{"formula": "Mg4NaSb3", "sg": "P4/mmm", "case": "2 GPa", "xc": "r²SCAN", "remark": "without LO-TO splitting", "highest optical phonon frequency at Γ [1/cm]": 290}
{"formula": "ZrTa2CN2", "sg": "I4mm", "xc": "rMS-RPBEl", "average DOS within approximately ±0.2 eV of the Fermi level [states/eV per atom]": 0.289}
{"formula": "Sr3Ga3Ge2SbO14", "sg": "P321", "case": "-1.5% biaxial strain in the (0001) plane", "xc": "PBEsol", "remark": "without LO-TO splitting", "highest optical phonon frequency at Γ [1/cm]": 814}
{"formula": "SnCuLu", "sg": "P63/mmc", "xc": "HSE06", "softest optical mode frequency at q = 0 (negative if unstable) [1/cm]": -104.9}
{"formula": "Al2CuSc", "sg": "P4/mmm", "xc": "r²SCAN", "remark": "without LO-TO splitting", "highest optical phonon frequency at Γ [1/cm]": 368}
{"formula": "strontium monoaluminate (SrAl2O4)", "sg": "P6322", "xc": "MVS", "effective mass of electrons [m₀]": 0.47}
{"formula": "Ga3Co2Mn", "sg": "P4/mmm", "xc": "PBEsol+DMFT", "largest persistent d-electron local moment in the paramagnet [μ_B]": 2.816, "largest instantaneous d-shell moment m_inst [μ_B]": 3.155}
{"formula": "Y2LuAlO", "sg": "P4/mmm", "case": "at 15 GPa", "xc": "PBEsol+SOC", "average DOS within approximately ±0.2 eV of the Fermi level [states/eV per atom]": 0.484}
{"formula": "ZrSc2Al", "sg": "P4/mmm", "case": "with the lattice vectors of MgSc2Zr", "xc": "HSE12s+SOC", "average DOS within approximately ±0.2 eV of the Fermi level [states/eV per atom]": 0.738, "mean carrier speed at the Fermi energy [10⁵ m/s]": 3.000}
{"formula": "GaB2As2Sb", "sg": "Imm2", "xc": "LDA", "average DOS within approximately ±0.2 eV of the Fermi level [states/eV per atom]": 0.101}
{"formula": "GaSc2YN4", "sg": "R3m", "xc": "HSE06", "calculated band-gap energy [eV]": 1.5}
{"formula": "SbTeS", "sg": "C2/m", "xc": "PBEsol", "remark": "without LO-TO splitting", "highest optical phonon frequency at Γ [1/cm]": 307}
{"formula": "1T-tantalum(IV) selenide", "case": "-0.8% uniaxial strain parallel to [11-20]", "xc": "rVV10", "cell volume per atom [Å3/atom]": 23, "experiment": "unstrained TaSe2 (P63/mmc): volume = 21.75 Å³/atom (diffraction)"}
{"formula": "MnTa3S8", "sg": "R-3m", "xc": "HSE06", "maximum local spin moment [μ_B]": 4.228}
{"formula": "V3Ta2C2N3", "sg": "P3m1", "xc": "SevenNet-l3i5 (machine-learned potential)", "softest optical mode frequency at q = 0 (negative if unstable) [1/cm]": 58.07}
{"formula": "ZnPb3Se2Te2", "sg": "Amm2", "xc": "r²SCAN", "remark": "without LO-TO splitting", "highest optical phonon frequency at Γ [1/cm]": 160}
{"formula": "NbB3", "sg": "R-3m", "case": "with the lattice vectors of MoB3", "xc": "PBEsol", "softest optical mode frequency at q = 0 (negative if unstable) [1/cm]": 252.4}
{"formula": "La2RbCsO4", "sg": "P-6m2", "case": "(0001) plane strained biaxially by +1.5%", "xc": "r2SCAN+D3(BJ)", "softest optical mode frequency at q = 0 (negative if unstable) [1/cm]": 35.66, "one-third of the trace of the high-frequency dielectric tensor": 3.709, "zero-frequency electronic refractive index (directional average)": 1.926, "optical birefringence (extraordinary minus ordinary)": -0.124}
{"formula": "Mo2CuAl", "sg": "P4/mmm", "case": "on the lattice of Ti2CuAl", "xc": "EAM (force field)", "remark": "doubtful: it relaxed to a cell whose proportions differ from the given one's by over 8%", "softest optical mode frequency at q = 0 (negative if unstable) [1/cm]": 127.2}
{"formula": "ordered PtSi0.5Ge1.5", "sg": "Pn-3m", "xc": "PBEsol", "cell volume per atom [Å3/atom]": 18}
{"formula": "InPOS3", "sg": "P1", "xc": "HSE06", "remark": "doubtful", "hole effective mass mh* harmonically averaged over directions [m₀]": 1.490}
{"formula": "FeRhAl2", "sg": "P4/mmm", "xc": "MACE-MPA-0 (machine-learned potential)", "cell volume per atom [Å3/atom]": 13}
{"formula": "CaKI2Br", "sg": "Cmcm", "xc": "HSE06", "cell volume per atom [Å3/atom]": 39}
{"formula": "Hg6MgTe7", "sg": "R3m", "case": "-0.8% uniaxial strain parallel to [0001]", "xc": "r²SCAN", "cell parameter a [Å]": 4.655, "c lattice constant [Å]": 78.65, "D_calc [g/cm3]": 7.160, "average nearest-neighbour interatomic distance [Å]": 2.832, "shortest Te nearest-neighbour distance [Å]": 2.798, "maximum first-shell bond length around tellurium [Å]": 2.856}
{"formula": "RbCdInBr6", "sg": "P312", "xc": "PBEsol", "softest optical mode frequency at q = 0 (negative if unstable) [1/cm]": 32.34, "one-third of the trace of the high-frequency dielectric tensor": 3.302, "zero-frequency electronic refractive index (directional average)": 1.817, "optical birefringence (extraordinary minus ordinary)": -0.175}
{"formula": "Hg2Cd2STe3", "sg": "R3m", "xc": "MACE-MPA-0 (machine-learned potential)", "Hill shear modulus [GPa]": 12.71, "modulus of elasticity (Hill average) [GPa]": 34.06, "C11 [GPa]": 57.47, "C12 [GPa]": 28.30, "C13 [GPa]": 21.67, "C33 [GPa]": 61.14}
{"formula": "Sn3Se4", "sg": "Pbam", "xc": "PBEsol", "Debye temperature from elastic constants [K]": 194.0}
{"formula": "beta-beryllium monoxide", "case": "+2% strain along the [110] axis, no transverse cell relaxation", "xc": "LDA", "softest optical mode frequency at q = 0 (negative if unstable) [1/cm]": 188.1}
{"formula": "InMn2AgTe4", "sg": "I-42m", "case": "(001) plane strained biaxially by -0.75%", "xc": "PBEsol", "cell volume per atom [Å3/atom]": 31}
{"formula": "Ni2RuY3", "sg": "P4/mmm", "xc": "HSE06", "cell volume per atom [Å3/atom]": 19}
{"formula": "Mo2VN3", "sg": "R32", "xc": "PBEsol", "C33 [GPa]": 851.3, "C44 [GPa]": 190.2, "direction-averaged Drude plasma frequency [eV]": 6.101, "intraband plasma frequency ωp (E ∥ ab) [eV]": 5.781, "ωp ∥ c [eV]": 6.696, "directionally averaged resistivity–mean free path product [10⁻¹⁶ Ω m²]": 7.013}
{"formula": "Al4Ta2Ti", "sg": "I4/mmm", "xc": "EAM (force field)", "remark": "without LO-TO splitting", "highest optical phonon frequency at Γ [1/cm]": 318}